Computed values

We ran MACE-MPA-0 (machine-learned potential) on MnSnBi (Fmmm, No. 69) and found that its atomic volume is 22 Å³/atom. As measured, NbN (Fm-3m) has a volume of 10.50 Å³/atom (diffraction). We ran SCAN on delta-niobium nitride and found that its atomic volume is 11 Å³/atom. We ran PBE+D3(BJ) on ordered W₀.₂₅Mo₀.₇₅S₂ (Pmm2, No. 25) (-2% biaxial strain parallel to (010)) and found that its atomic volume is 17 Å³/atom. When In₄Al₂P₅Sb (Pm, No. 6) (uniaxial strain ε = -1.5% along [001]) is calculated with DFT-PBEsol, the atomic volume is 25 Å³/atom. In experiments on CaO (Fm-3m), the volume is 13.94 Å³/atom (298 K, diffraction). We ran r²SCAN+D3(BJ)-ATM on lime (CaO) and found that its atomic volume is 14 Å³/atom. When ordered AlP₀.₅Sb₀.₅ (R3m, No. 160) is calculated with SevenNet-0+D3(BJ) (machine-learned potential), the atomic volume is 24 Å³/atom. When Fe₂Mn (I4/mmm, No. 139) (uniaxial strain ε = -4.5% along [110]) is calculated with MEAM (force field), the atomic volume is 12 Å³/atom. When InGa2P3 (I-4m2) (-2.4% uniaxial strain along [100]) is calculated with DFT-PBEsol, the atomic volume is 22 Å³/atom. We ran DFT (r2SCAN) on Au2BiScO4 (P-3m1) (+1.5% biaxial strain in the (0001) plane) and found that its atomic volume is 16 Å³/atom. We ran MACE-MPA-0 (machine-learned potential) on ZnCrTe2 (Pmmm) (remark: not the ground state) and found that its atomic volume is 24 Å³/atom. We ran DFT (LDA) on ordered VW₀.₅Mo₀.₅S₄ (Pmm2, No. 25) (+1.5% biaxial strain parallel to (010)) and found that its atomic volume is 17 Å³/atom. We ran SevenNet-l3i5 (machine-learned potential) on BiAlO₃ (R3, No. 146) and found that its atomic volume is 13 Å³/atom. We ran DFT (r2SCAN) on HfTiZr2O8 (P-1) (+1.5% biaxial strain in the (001) plane) and found that its atomic volume is 12 Å³/atom. When Ga4AlAs5 (Imm2) (+2.25% uniaxial strain along [010]) is calculated with SevenNet-0 (machine-learned potential), the atomic volume is 24 Å³/atom. When Cd₂AsBr (P3m1, No. 156) is calculated with PBE+D3(BJ), the atomic volume is 31 Å³/atom. We ran DFT-PBE on Y₂CoNi₁₁P₇ (Pm, No. 6) and found that its atomic volume is 12 Å³/atom.